[r2SCAN meta-GGA] HfTaWB6 in P-6m2: volume = 9.2 Å³ per atom
[r2SCAN meta-GGA] Cs2Ti2Sb2O in No. 12: volume = 32.4 Å³ per atom
[r2SCAN+U] MnAlSiO5 in Pnnm: volume = 11.5 Å³ per atom
[r2SCAN meta-GGA] Gd3Au3Bi4 in I-43d: volume = 26.2 Å³ per atom
[r2SCAN meta-GGA] Ca2Au2Ge in C2/c: volume = 22.4 Å³ per atom
[r2SCAN meta-GGA] SrRhC2 in No. 38: volume = 15.6 Å³ per atom
[r2SCAN meta-GGA] CaCu5-type YNi5: volume = 13.2 Å³ per atom; vs lab value: volume 13.58 Å³/atom (diffraction)
[r2SCAN+U] LiGdW2O8 in P2/c: volume = 11.7 Å³ per atom
[r2SCAN meta-GGA] Sr6Bi2O9 in No. 3: volume = 18.4 Å³ per atom
[r2SCAN meta-GGA] Zr5Al3O in No. 193: volume = 18.3 Å³ per atom
[HSE06 hybrid DFT] Rb2AgFeCl6 in No. 225: volume = 26.8 Å³ per atom
[r2SCAN0] elpasolite-type Rb2NaAlF6: volume = 13.9 Å³ per atom
[r2SCAN+rVV10] ZrMoI7 in No. 8: volume = 39.4 Å³ per atom
[HSEsol] Rb2SiOSe2 in No. 12: volume = 30.1 Å³ per atom
[DFT (PBE)] NaBaF3 in No. 221: volume = 15.6 Å³ per atom
[r2SCAN meta-GGA] CaCu6O8 in Fm-3m: volume = 12.8 Å³ per atom
[r2SCAN meta-GGA] RbMn2AsPo in No. 63: volume = 29.3 Å³ per atom
[r2SCAN meta-GGA] NaH (sodium hydride) in No. 216: volume = 17.5 Å³ per atom; vs lab value: NaH (Fm-3m): volume 14.53 Å³/atom (diffraction)
[r2SCAN meta-GGA] LiHgVO4 in Ima2: volume = 12.3 Å³ per atom
[DFT (PBE)] PbI2 (lead(II) iodide) in No. 164: volume = 49.5 Å³ per atom; vs lab value: volume 41.79 Å³/atom (diffraction)
[DFT (PBE)] Li8Al in No. 139: volume = 18.6 Å³ per atom
[HSE06+D3] α-zirconium nitride chloride: volume = 18.9 Å³ per atom; vs lab value: ZrNCl (R-3m): volume 17.29 Å³/atom (diffraction)
[r2SCAN+rVV10] Cs2Se2 in No. 71: volume = 47.0 Å³ per atom
[DFT (PBE)] Li6TeO6 in R-3: volume = 10.2 Å³ per atom; vs lab value: volume 9.69 Å³/atom (diffraction)